fluorite-type platinum dialuminide (No. 225), uniaxial [001] strain of -1.2%; HSE12s; cell volume per atom 17.0 Å³ per atom; vs experiment: unstrained PtAl2 (Fm-3m): volume 17.20 Å³/atom (diffraction)
Hf3N (P6322); HSE12s; cell volume per atom 17.5 Å³ per atom
BaSrCa2P2O (I4mm), +1% uniaxial strain along [001]; TM; cell volume per atom 24.6 Å³ per atom
monoclinic GeIBr2 (No. 12), under an applied pressure of 6 GPa; r2SCAN+D3(BJ); cell volume per atom 28.4 Å³ per atom
Ga2S2Te (Cc), +1.5% uniaxial strain along [100]; DFT-HSE06; cell volume per atom 26.6 Å³ per atom
tetragonal scheelite BVO, (001) in-plane biaxial strain of +1%; DFT-r2SCAN; cell volume per atom 12.8 Å³ per atom; vs experiment: unstrained BiVO4 (Pbcn): volume 13.44 Å³/atom (diffraction)
fluorite-type SrCl2 (Fm-3m); BEEF-vdW; cell volume per atom 29.8 Å³ per atom; vs experiment: volume 28.23 Å³/atom (diffraction)
tetragonal RuMo2V3 (No. 123); DFT-r2SCAN; cell volume per atom 14.0 Å³ per atom
tetragonal Ga6HfZr (No. 123); DFT-r2SCAN; cell volume per atom 17.0 Å³ per atom
orthorhombic Ti2Nb2CN2 (No. 44); SG4; cell volume per atom 11.4 Å³ per atom
CaOCl (C2/m); rVV10; cell volume per atom 19.5 Å³ per atom
Ge2N2O (Cmc21), -1% uniaxial strain along [010]; PET-MAD-S 1.6 (machine-learned potential); cell volume per atom 13.6 Å³ per atom; vs experiment: unstrained Ge2N2O (Cmc21): volume 13.68 Å³/atom (diffraction)
tetragonal ThHfCl8 (No. 119), (110) in-plane biaxial strain of +0.5%; DFT-r2SCAN; cell volume per atom 25.4 Å³ per atom
monoclinic SnSi4O9 (No. 5); MACE-MPA-0 (machine-learned potential); cell volume per atom 11.5 Å³ per atom
ZrPdGe (P63mc); PET-MAD-S 1.6 (machine-learned potential); cell volume per atom 17.7 Å³ per atom
cubic Sc6Mg2C (No. 225); DFT (LDA); cell volume per atom 20.4 Å³ per atom
CaHfSb (P4/nmm); OFR2; cell volume per atom 25.5 Å³ per atom
trigonal In3Ni2 (No. 164), uniaxial [11-20] strain of +0.8%; MACE-MPA-0 (machine-learned potential); cell volume per atom 18.3 Å³ per atom; vs experiment: unstrained In3Ni2 (P-3m1): volume 17.65 Å³/atom (diffraction)
Na2Li2CaP2 (R-3m), -2.4% uniaxial strain along [1-100]; DFT (LDA); cell volume per atom 18.2 Å³ per atom
monoclinic Mg2CaBa (No. 12); SevenNet-0 (machine-learned potential); cell volume per atom 36.3 Å³ per atom
trigonal beryllium selenide (BeSe) (No. 164); rev-vdW-DF2; cell volume per atom 18.4 Å³ per atom
IrSnTe (P21/c), -4.5% biaxial strain in the (001) plane; DFT-PBEsol; cell volume per atom 21.0 Å³ per atom
orthorhombic AuRhCo2Ba2B4 (No. 21); DFT-r2SCAN; cell volume per atom 16.5 Å³ per atom
rhombohedral AgB (No. 166); PET-OMat-S (machine-learned potential); cell volume per atom 12.3 Å³ per atom